DFT results

* InAgGe<sub>2</sub>O<sub>6</sub> in C2/c: HSE06 calculated E<sub>g</sub> (direct) 2.92 eV, calculated E<sub>gap</sub> with SO coupling 2.85 eV, density 5.91 g/cc, decomposition energy (negative if stable) -4 meV/atom
* LuBiO4 in C2/c: HSE06+D3 calculated E<sub>g</sub> (direct) 2.43 eV, calculated E<sub>gap</sub> with SO coupling 2.39 eV, density 10.03 g/cc, decomposition energy (negative if stable) 6 meV/atom
* Cs2NaSbBr6 in Fm-3m: HSE06 calculated E<sub>g</sub> (direct) 3.41 eV, calculated E<sub>gap</sub> with SO coupling 3.08 eV
* MgLaSiO<sub>4</sub>F in C2/c: HSE06 calculated E<sub>g</sub> (direct) 7.36 eV
* GeS in P21/c: r2SCAN+rVV10 calculated E<sub>g</sub> (direct) 0.97 eV [experiment: GeS (Pnma): smallest direct gap = 1.59 eV (single crystal, 295 K, photoreflectance)]
* FeAsSe in P2<sub>1</sub>/c: HSE06 calculated E<sub>g</sub> (direct) 1.30 eV, calculated E<sub>gap</sub> with SO coupling 1.13 eV [experiment: band gap = 0.6 eV (arsenopyrite type, ceramic, thermal gap, from data at 600-900 K, resistivity versus temperature)]
* MgCd4Te5 in I-4m2: HSE06 calculated E<sub>g</sub> (direct) 1.85 eV, calculated E<sub>gap</sub> with SO coupling 1.56 eV
* Al<sub>2</sub>MgN<sub>2</sub> in P6<sub>3</sub>/mmc: HSE06 calculated E<sub>g</sub> (direct) 1.97 eV
* GaMg<sub>2</sub>AgSe<sub>4</sub> in Pmn2<sub>1</sub>: HSE06 calculated E<sub>g</sub> (direct) 2.56 eV, calculated E<sub>gap</sub> with SO coupling 2.47 eV
* AgAlGeS4 in I-4: HSE06 calculated E<sub>g</sub> (direct) 3.63 eV, calculated E<sub>gap</sub> with SO coupling 3.37 eV, density 3.46 g/cc, decomposition energy (negative if stable) 15 meV/atom
* ordered Mg<sub>0.75</sub>Hg<sub>0.25</sub>Se in I-42m: HSE06 calculated E<sub>g</sub> (direct) 2.52 eV, calculated E<sub>gap</sub> with SO coupling 2.39 eV
* MnMgCu<sub>9</sub>RbSb<sub>4</sub>S<sub>13</sub> in C2: HSE06 calculated E<sub>g</sub> (direct) 2.15 eV, density 4.43 g/cc, decomposition energy (negative if stable) 45 meV/atom